cubic Mn3Al2 (#213) | r²SCAN | theoretical density: 4.97 g cm⁻³
monoclinic N2O3 (#11) | HSE | computed Eg^dir: 2.26 eV
RbFe(CO3)2 (R-3m) | r²SCAN | largest site-resolved magnetic moment: 3.95 Bohr magnetons | net magnetization: 0.00 T | energy gain of the FM state over the most stable alternative spin configuration: -48 meV per magnetic atom
HfMnPt2 (Fm-3m) | r²SCAN | largest site-resolved magnetic moment: 4.24 Bohr magnetons | net magnetization: 0.81 T | magnitude of the spin polarisation of the Fermi-level density of states: 15 % | energy gain of the FM state over the most stable alternative spin configuration: 8 meV per magnetic atom
AgY2PSe2 (P-3m1) | r²SCAN | theoretical density: 5.53 g cm⁻³ | E_compound − E_competing phases: 96 meV per atom | cohesive energy Ec: 4.80 eV atom⁻¹
K2MgCrF6 (P4/mmm) | PBE+U | enthalpy of formation: -3.23 eV atom⁻¹
MAX-phase Mo2GaC | r²SCAN | theoretical density: 8.56 g cm⁻³ | E_compound − E_competing phases: 43 meV per atom | DOS at EF: 0.54 per eV per atom; vs observed: density 8.79 g/cm³ (theoretical density from lattice parameters)
rhombohedral K2ScCrO4 (#166) | r²SCAN+U | theoretical density: 3.87 g cm⁻³ | E_compound − E_competing phases: 14 meV per atom
K2NiO2 (R-3m) | r²SCAN | volume: 24.1 Å³/atom; vs observed: K2NiO2 (I4/mmm): volume 20.06 Å³/atom (diffraction)
tetragonal LiRhHg (#107) | r²SCAN | volume: 15.4 Å³/atom
rock-salt LuN | the Wannier-Mott model (on r²SCAN's masses and permittivity) | computed electron–hole binding energy counted in the optical gap E_opt: 0.01 eV
rhombohedral PbPdF6 (#166) | r²SCAN | theoretical density: 6.63 g cm⁻³ | cohesive energy Ec: 3.46 eV atom⁻¹
rhombohedral Cu2MgO4 (#166) | r²SCAN | enthalpy of formation: -1.12 eV atom⁻¹
monoclinic NaBaUTe3 (#12) | GGA-PBE | volume: 36.7 Å³/atom
rhombohedral Pb2TeBr2 (#166) | rev-vdW-DF2 | computed monolayer Eg,dir − Eg: 0.00 eV | isolated-layer ionization energy IE (work function if metallic): 6.54 eV | vacuum level difference across the freestanding monolayer: 0.00 eV | computed band gap shift of the free-standing single layer relative to the bulk: 0.21 eV | net sheet magnetisation of a free-standing layer: 0 μB per nm²
triclinic Cs2Sn5S11 (#1) | r²SCAN | enthalpy of formation: -0.67 eV atom⁻¹
SrRh4BiAs2 (P4/mmm) | r²SCAN | volume: 19.8 Å³/atom
tetragonal Be3P2 (#122) | r²SCAN | volume: 13.2 Å³/atom
Rb2AgAuI6 (I4/mmm) | r²SCAN+rVV10 | enthalpy of formation: -0.77 eV atom⁻¹
hexagonal Li2ReI6 (#189) | r²SCAN+rVV10 | enthalpy of formation: -0.57 eV atom⁻¹
rhombohedral Re4As6S3 (#160) | HSE | computed band gap: 0.17 eV
tetragonal Rb2BaTa2O7 (#139) | HSE | computed Eg^dir: 3.94 eV
monoclinic AlBO3 (#14) | HSE | net spin moment: 0.00 μ_B/atom
monoclinic Ba5CaSi2O10 (#5) | r²SCAN | theoretical density: 5.26 g cm⁻³ | E_compound − E_competing phases: 74 meV per atom | cohesive energy Ec: 5.91 eV atom⁻¹